| Formula | Space group | Case | Functional | Remark | Result | expt. |
|---|---|---|---|---|---|---|
| CuCaO2 | P4/mmm | - | DFT (PBEsol) | - | volume 12 Å³ per atom | - |
| CaPb2I6 | P3m1 | - | PBE+D3(BJ) | - | lattice constant a 4.508 Å; lattice constant c 20.98 Å; density 5.470 g/cm³; mean distance to the nearest neighbour 3.199 Å; shortest distance from I to its first shell of neighbours 3.134 Å; longest distance from I to its first shell of neighbours 3.232 Å | - |
| TaNbO5 | Pm | +2% uniaxial strain along [001] | DFT (LDA) | - | hole mass (harmonic mean over directions) 1.870 m_e; energy relative to the unstrained cell 0.917 meV/atom; uniaxial stress, positive in tension 1.300 GPa | - |
| Sn3N4 | P31c | - | PET-OMat-S+D3(BJ) (machine-learned potential) | - | elastic constant C44 40.30 GPa | - |
| Ag2KPS4 | I-42m | +2% biaxial strain in the (100) plane | GLLB-SC | - | calculated band gap 2.5 eV | unstrained Ag2KPS4 (I-42m): band gap = 2.92 eV (powder, optical absorption edge) |
| WHfSbP | Imm2 | +2.4% biaxial strain in the (001) plane | PET-MAD-S 1.6 (machine-learned potential) | - | volume 19 Å³ per atom | - |
| YBi2O4Cl | P4/mmm | - | DFT (PBEsol) | - | mean electron mass 0.23 electron masses | - |
| ZnCu | R-3m | - | SCAN | doubtful: it includes the strain energy of another functional's geometry | energy of formation -0.1 eV per atom | ZnCu (β′, Pm-3m): formation enthalpy = -23.45 kJ/mol (298 K) |
| NbZrHfN3 | Imm2 | - | DFT (PBE) | - | density of states within about 0.2 eV of the Fermi level 0.331 states/eV per atom | - |
| In4GaP3Sb2 | R3m | - | SCAN | doubtful: it includes the strain energy of another functional's geometry | energy of formation -0.2 eV per atom | - |
| VTi2HfN4 | P2/m | - | DFT (PBE) | - | volume 10 Å³ per atom | - |
| Zr5HfN6 | P-6m2 | - | MACE-MPA-0 (machine-learned potential) | - | energy of formation -1.7 eV per atom | - |